DFT results

trigonal SrZn2As2 (P-3m1)
functional: HSE06 hybrid DFT
theoretical bandgap energy: 1.1 eV

tetragonal CuHg2AlS4 (I-4)
functional: DD-r²SCANH with spin-orbit coupling
theoretical bandgap energy: 1.3 eV

Zr2BS (R-3m)
functional: r2SCAN meta-GGA
theoretical bandgap energy: 0.0 eV

tetragonal lanthanum arsenate (I4_1/amd)
functional: r²SCAN+rVV10
theoretical bandgap energy: 4.8 eV

monoclinic Sb2SeS2 (P2_1/m), spin-restricted
functional: HSE06+D3
theoretical bandgap energy: 0.8 eV
lab value: Sb2SeS2 (alloy, Pnma): band gap = 1.42 eV (film, optical transmission)

rhombohedral ZnAl10O16 (R3m)
functional: HSE06 hybrid DFT
theoretical bandgap energy: 6.4 eV

orthorhombic CuIn3Se5 (C222_1)
functional: r2SCAN meta-GGA
theoretical bandgap energy: 0.2 eV
lab value: CuIn3Se5 (phase not stated): band gap = 1.23 eV

NbSb2AsO8 (Pc), no spin
functional: r²SCAN+rVV10
theoretical bandgap energy: 2.1 eV

monoclinic Be2Sn2SbP3 (C2)
functional: r²SCAN+rVV10
theoretical bandgap energy: 0.6 eV

orthorhombic Sr3As4 (Fdd2)
functional: DD-r²SCANH with spin-orbit coupling
theoretical bandgap energy: 1.3 eV

monoclinic K2LiBO3 (C2)
functional: HSE06 hybrid DFT
theoretical bandgap energy: 5.5 eV

AlSbO3 (Pcca)
functional: HSE06 hybrid DFT
theoretical bandgap energy: 3.1 eV

rhombohedral Y6MoO12 (R-3)
functional: HSE06 hybrid DFT
theoretical bandgap energy: 3.8 eV

Ca2Ag5 (Ibam)
functional: r2SCAN meta-GGA
theoretical bandgap energy: 0.0 eV

tetragonal Tl2MnSnSe4 (I-42m)
functional: r2SCAN meta-GGA
theoretical bandgap energy: 1.0 eV

CaF2-type cobalt disilicide
functional: DFT (PBEsol)
theoretical bandgap energy: 0.0 eV